Computed values

With r2SCAN, we obtain for AuInSn3 (Cc) (-1% uniaxial strain along [001]) a cell length a of 11.74 Å, a lattice constant b of 6.566 Å, a unit-cell edge length c of 6.526 Å, a theoretical density of 8.816 g cm⁻³, a mean nearest-neighbour (NN) spacing of 2.872 Å and a minimum first-shell distance around Sn of 2.856 Å.
Calculations on Y3CoO6 (Cmc21) with PBE+U yield a cell length a of 8.901 Å, a lattice constant b of 11.14 Å and a unit-cell edge length c of 5.434 Å.
Calculations on LaY (R3m) (-1.5% biaxial strain in the (0001) plane) with r2SCAN yield a cell length a of 3.648 Å, a unit-cell edge length c of 53.66 Å, a theoretical density of 5.505 g cm⁻³, a mean nearest-neighbour (NN) spacing of 3.608 Å, a minimum first-shell distance around La of 3.623 Å and a distance from La to its farthest first-shell neighbor of 3.769 Å.
Experimentally, BaI2 (Pnma) has a = 8.922, b = 5.304, c = 10.695 Å (diffraction, on the paper's own axes). Experimentally, unstrained BaI2 (C23, Pnma) has a density of 5.15 g/cm³. Calculations on orthorhombic BaI₂ (Pnma) (+4.5% (001) biaxial strain) with PBE yield a cell length a of 9.395 Å, a lattice constant b of 5.688 Å, a unit-cell edge length c of 10.50 Å, a theoretical density of 4.630 g cm⁻³, a mean nearest-neighbour (NN) spacing of 3.511 Å and a minimum first-shell distance around I of 3.502 Å.
In experiments on BN (hexagonal, P63/mmc) at ambient pressure, a = 2.51, c = 6.69 Å (293 K) and the density is 2.27 g/cm³ (ceramic, sintered). With rev-vdW-DF2, we obtain for h-BN (pressure: 3 GPa) a cell length a of 2.503 Å, a unit-cell edge length c of 6.168 Å, a theoretical density of 2.463 g cm⁻³ and a mean nearest-neighbour (NN) spacing of 1.445 Å.
Calculations on LiNiBO₃ (Cc) with PBE+U yield a cell length a of 5.270 Å, a lattice constant b of 8.763 Å, a unit-cell edge length c of 9.979 Å and an angle between the a and c axes of the conventional cell of 91.70 degrees.
Calculations on a 2D sheet of ZrSnS₄ with PBEsol yield a cell length a of 3.629 Å, a lattice constant b of 6.374 Å, a mean nearest-neighbour (NN) spacing of 2.546 Å, a thickness d from the bottommost to the topmost atom of 2.929 Å, a minimum first-shell distance around Zr of 2.543 Å and a distance from Zr to its farthest first-shell neighbor of 2.605 Å.
Calculations on Sn₆S (P3̄1c) (-0.5% (0001) biaxial strain) with rev-vdW-DF2 yield a cell length a of 6.240 Å, a unit-cell edge length c of 10.87 Å, a theoretical density of 6.744 g cm⁻³, a mean nearest-neighbour (NN) spacing of 2.853 Å, a minimum first-shell distance around S of 2.853 Å and a distance from S to its farthest first-shell neighbor of 2.853 Å.
With r2SCAN, we obtain for Sr2ZrSnO6 (Fm-3m) a cell length a of 8.214 Å, a theoretical density of 5.766 g cm⁻³ and a mean nearest-neighbour (NN) spacing of 2.215 Å.
Calculations on Ba₃Sn₂RuO₉ (P3̄m1) with PBEsol yield a cell length a of 5.775 Å, a unit-cell edge length c of 7.081 Å, a theoretical density of 7.262 g cm⁻³ and a mean nearest-neighbour (NN) spacing of 2.195 Å.
With PBEsol, we obtain for a 2D sheet of FeCoO₄ a cell length a of 2.780 Å, a lattice constant b of 4.808 Å, a mean nearest-neighbour (NN) spacing of 1.856 Å, a thickness d from the bottommost to the topmost atom of 1.916 Å and a distance from O to its farthest first-shell neighbor of 1.869 Å.
With PBE, we obtain for Ti₄Fe₂In₅ (P2/m) a cell length a of 7.418 Å, a lattice constant b of 3.039 Å, a unit-cell edge length c of 8.969 Å and an angle between the a and c axes of the conventional cell of 95.20 degrees.
Calculations on Ni₃In₂Sb₂ (C2/m) with PBE yield a cell length a of 12.21 Å, a lattice constant b of 4.113 Å, a unit-cell edge length c of 5.435 Å, a theoretical density of 8.344 g cm⁻³, a mean nearest-neighbour (NN) spacing of 2.628 Å and an angle between the a and c axes of the conventional cell of 108.7 degrees.
Calculations on Zn3InGaO6 (R3m) with PBE yield a cell length a of 3.332 Å, a unit-cell edge length c of 41.96 Å, a theoretical density of 5.887 g cm⁻³, a mean nearest-neighbour (NN) spacing of 1.999 Å, a minimum first-shell distance around Ga of 1.924 Å and a distance from Ga to its farthest first-shell neighbor of 2.001 Å.
Calculations on ordered Hg₀.₅Zn₀.₅S (P6₃mc) with r2SCAN yield a cell length a of 3.974 Å, a unit-cell edge length c of 26.50 Å, a theoretical density of 6.049 g cm⁻³, a mean nearest-neighbour (NN) spacing of 2.388 Å, a minimum first-shell distance around S of 2.313 Å and a distance from S to its farthest first-shell neighbor of 2.540 Å.
Calculations on In₂WO₆ (P4₂/mnm) (+2% (001) biaxial strain) with PBE yield a cell length a of 4.975 Å, a unit-cell edge length c of 9.528 Å, a theoretical density of 7.176 g cm⁻³, a mean nearest-neighbour (NN) spacing of 1.999 Å, a minimum first-shell distance around W of 1.931 Å and a distance from W to its farthest first-shell neighbor of 1.978 Å.